PdAl2 (Fm-3m); DFT (r2SCAN); mean atomic volume 17.1 Å3/atom
HfSi2Ta (Pmmm, no. 47); MACE-MPA-0 (machine-learned potential); mean atomic volume 16.6 Å3/atom
Co3Fe3Pt2 (Pmmm, no. 47); DFT-LDA; magnetization M 1.60 μB/atom
S4SnW (Cmmm, no. 65); DFT (PBE); average DOS within approximately ±0.2 eV of the Fermi level 0.451 states/eV per atom
kalsilite AlKO4Si (P31c, no. 159), -3% (0001) biaxial strain; DFT (PBEsol); lattice parameter a 5.003 Å; c-axis length 8.896 Å; density 2.724 g/cm^3; average nearest-neighbor distance ⟨dNN⟩ 1.819 Å; shortest Al–neighbor distance in the first coordination shell 1.743 Å; distance from Al to its farthest first-shell neighbor 1.744 Å; vs lab value: unstrained AlKO4Si (P31c kalsilite): a = 5.167, c = 8.725 Å (single crystal, 298 K, single-crystal XRD); unstrained AlKO4Si (phase not stated): density = 2.5 g/cm³
HfMn2O9Sr3 (P4mm, no. 99), (001) in-plane biaxial strain of -2.25%, no out-of-plane cell relaxation; r²SCAN+rVV10; theoretical E_gap 0.00 eV
AlCInZr (P-6m2, no. 187); PET-OMat-S (machine-learned potential); mean atomic volume 17.0 Å3/atom
CGe2Si (P-4m2, no. 115), +1% (001) biaxial strain; DFT (PBEsol); strain component in the direction normal to (001) -0.699 %